{"formula": "Bi2SnS5", "sg": "No. 12", "xc": "r2SCAN", "heat of formation [eV per atom]": -0.4}
{"formula": "La2W2O7", "sg": "No. 88", "xc": "r2SCAN+U", "average volume per atom [Å³ per atom]": 14}
{"formula": "CrS", "sg": "P63/mmc", "observed": "volume = 14.81 Å³/atom (diffraction)", "xc": "r2SCAN", "average volume per atom [Å³ per atom]": 16}
{"formula": "Ca5As3", "sg": "No. 193", "observed": "density = 3.42 g/cm³ (Mn5Si3 type, X-ray density, X-ray diffraction)", "xc": "r2SCAN+rVV10", "crystallographic density Dx [g/cm³]": 3.40, "energy relative to competing phases [meV per atom]": -29, "cohesive energy of the solid [eV per atom]": 3.86, "electronic DOS g(EF) [per eV per atom]": 0.06}
{"formula": "C16TeS2", "sg": "P1", "xc": "r2SCAN+rVV10", "average volume per atom [Å³ per atom]": 13}
{"formula": "HfZr4C4", "sg": "No. 15", "xc": "r2SCAN", "computed VBM–CBM gap [eV]": 0.0}
{"formula": "V3Rh2", "sg": "No. 139", "case": "(1 0 1)-oriented surface", "xc": "r2SCAN", "vacuum work function [eV]": 4.0}
{"formula": "LaThCo4B4", "sg": "No. 123", "case": "double counting: fixed, bands: pbesol, kelvin: 600", "xc": "PBEsol+DMFT at 600 K with a fixed double counting, paramagnetic", "PM-state E_gap (DMFT) [eV]": 0.0, "DFT+DMFT mass enhancement factor": 1.13, "Sommerfeld parameter γ per f.u. in dynamical mean-field theory (DMFT) [mJ/(mol K²)]": 8.6, "DMFT long-time local moment along one axis in the paramagnetic state, maximum over sites [Bohr magnetons]": 0.04, "largest equal-time local moment along one axis in DMFT [Bohr magnetons]": 1.42}
{"formula": "NiIn2Te4", "sg": "No. 164", "xc": "r2SCAN", "computed smallest valence-to-conduction band separation at the same k-point [eV]": 0.83}
{"formula": "Sr2YMnO5", "sg": "No. 129", "xc": "r2SCAN+U", "heat of formation [eV per atom]": -3.0}
{"formula": "AlC3N5", "sg": "No. 14", "xc": "r2SCAN+rVV10", "heat of formation [eV per atom]": -0.3}
{"formula": "GeRu2O5", "sg": "No. 194", "xc": "r2SCAN", "heat of formation [eV per atom]": -1.0}
{"formula": "LiH", "sg": "No. 216", "xc": "the relaxation of a second structure type (r2SCAN+rVV10)", "change in DFT band gap on transformation to the rock-salt structure [eV]": -1.09, "ΔV/V for the transformation to the NaCl-type structure [%]": -18.6}
{"formula": "CaSc2O4", "sg": "C2/m", "observed": "CaSc2O4 (Pnma): density = 3.89 g/cm³", "xc": "r2SCAN", "crystallographic density Dx [g/cm³]": 3.82, "energy relative to competing phases [meV per atom]": 71, "cohesive energy of the solid [eV per atom]": 6.69}
{"formula": "Ba2GeO3", "sg": "No. 147", "xc": "r2SCAN", "crystallographic density Dx [g/cm³]": 5.58, "cohesive energy of the solid [eV per atom]": 5.22}
{"formula": "Y2RuO5", "sg": "P21/c", "xc": "r2SCAN", "average volume per atom [Å³ per atom]": 12}